NbNaO2 [#194] | PET-OMAD-S (machine-learned potential) | atomic volume: 10.9 Å³ per atom [measured: volume = 11.01 Å³/atom (diffraction)]
PdPtCo2 [#139] | PBE | net magnetic moment μ: 1.13 μ_B/atom
CaNi4PbSi2 [P-6m2] | PBEsol | atomic volume: 15.5 Å³ per atom
NbHfN2 [#12], -1.2% axial strain in the [100] direction | PBE | atomic volume: 11.2 Å³ per atom